Crystal; Symmetry; Case; Method; Bulk resistivity at room temperature [μΩ·cm]; measured
hcp osmium; -; +1.6% biaxial strain in the (0001) plane; PBEsol; 7.8; unstrained Os (hexagonal, P63/mmc): resistivity = 9.5 μΩ cm (298 K)
B2 RuAl; Pm-3m; -1.6% uniaxial strain along [110]; PBEsol; 6.6; unstrained RuAl (Pm-3m): resistivity = 14.3 μΩ cm (polycrystal, 300 K, van der Pauw)